PbSi3C4 in P3m1, #156, +1.5% uniaxial strain along [11-20] / PBE / energy relative to the unstrained cell 2.802 meV/atom / uniaxial stress, positive in tension 4.807 GPa
SrCuO2 in Cmcm, #63 / PBE / lattice constant a 3.650 Å / lattice constant b 16.20 Å / lattice constant c 3.993 Å / density 5.155 g/cm³ / mean distance to the nearest neighbour 2.050 Å / shortest distance from O to its first shell of neighbours 1.905 Å; vs measured: a = 3.577, b = 16.342, c = 3.918 Å (orthorhombic zigzag-chain, single crystal, Cmcm setting, on the paper's own axes), density 5.32 g/cm³ (single crystal, X-ray density)
Ta3Mo2C5 in Immm, #71, +1% biaxial strain in the (100) plane / MACE-MPA-0 (machine-learned potential) / volume 11.1 Å³/atom
La2Au4GaSb in R-3m, #166, +2.4% biaxial strain in the (10-10) plane / PBEsol / energy relative to the unstrained cell 3.797 meV/atom / mean in-plane stress, positive in tension 1.255 GPa
BaMgF2Cl2 in R-3m, #166 / PET-MAD-S 1.6 (machine-learned potential) / elastic constant C11 6.18 GPa / elastic constant C12 49.87 GPa / elastic constant C13 6.93 GPa / elastic constant C33 7.99 GPa / elastic constant C44 6.50 GPa
MnCo4Ni3 in P-4m2, #115 / MEAM (force field) / bulk modulus 191 GPa
La2PbS4 in I-42d, -1.6% biaxial strain in the (110) plane / PBE0@PBE / calculated smallest direct gap 4.030 eV
SnSeTe, isolated sheet / PBEsol / mean distance to the nearest neighbour 2.856 Å / height between the outermost atoms 4.038 Å / lattice constant a 3.663 Å / mean distance from the Sn site to its 6 nearest neighbours 2.934 Å
TaMo2CrN4 in P3m1, at 3 GPa / PBEsol (remark: doubtful) / change in volume -0.799 %
L1₁-ordered PtCu, -1% uniaxial strain along [0001] / MEAM (force field) / energy relative to the unstrained cell 0.586 meV/atom / uniaxial stress, positive in tension -1.352 GPa
InGaP2 in P3m1 / PBE / bulk modulus 64 GPa
MoSSe, sheet, +0.75% uniaxial strain in its plane, at right angles to a shortest lattice vector / MACE-MPA-0 (machine-learned potential) / energy relative to the unstrained cell 0.689 meV/atom / uniaxial stress, positive in tension 0.952 N/m
NbMoGe2Si2 in F222, #22 / MS2 / density of states within about 0.2 eV of the Fermi level 0.443 states/eV per atom
MnFePtNi in Pmmm, #47 / PBEsol / density of states within about 0.2 eV of the Fermi level 1.092 states/eV per atom / mean Fermi velocity 2.909 10⁵ m/s / spin polarisation near the Fermi level -42.68 % / largest spin moment on one atom 3.315 μB
stishovite (silicon dioxide) / PBEsol / formation energy -2.73 eV/atom; vs measured: formation enthalpy -874.4 kJ/mol (stishovite, 298 K)
TiAlCu2 in P4mm, #99 / r2SCAN / density of states within about 0.2 eV of the Fermi level 0.580 states/eV per atom / mean Fermi velocity 3.919 10⁵ m/s